First-principles data

r²SCAN gives ullmannite-type NiSbSe (remark: another defect is cheaper) a minimum swap energy ΔE_swap over pairs of unlike atoms of 3.45 eV.
Experimentally, Ag3CuS2 (I41/amd) has a volume of 18.41 Å³/atom (diffraction). r²SCAN predicts that Ag3CuS2 (space group I41/a) has a volume of 19 Å3/atom.
r2SCAN+rVV10 gives KBa2Pt (space group P-3m1) a magnetic moment of 0.0 Bohr magnetons per atom.
HSE predicts that Y2Si4CN6 (space group P21/c) has a calculated band gap Eg of 4.3 eV.
r2SCAN+rVV10 predicts that La7Bi3N2 (space group I4/mmm) has a theoretical density of 7.88 g cm⁻³, an energy relative to competing phases of 39 meV/atom, an energy of cohesion of 5.11 eV/atom and a N(EF) of 0.82 per eV per atom.
r²SCAN gives Ca2V2O7 (1 0 0) (space group P21/c) an adsorption energy of H2O at a cation site of -0.83 eV, an adsorption energy of NH3 at a cation site of -0.91 eV and a cation-site adsorption energy of H2O relative to that of NH3 of 0.08 eV.
r2SCAN+rVV10 predicts that BaGaN (space group Cmcm) has an average surface energy of the equilibrium crystal shape of 0.65 J/m2, a proportion of the equilibrium particle surface occupied by the dominant facet type of 54 %, a flatness of the equilibrium crystal shape of 1.094, an elongation of the equilibrium morphology of 1.24, a degree of sphericity of the equilibrium crystal habit of 0.89 and a nanoparticle formation energy (size 5 nm) of -0.563 eV/atom.
r²SCAN gives Sc4AgAlSi4 (1 2 0) (space group P4/m) a surface formation energy of 1.4 J/m2.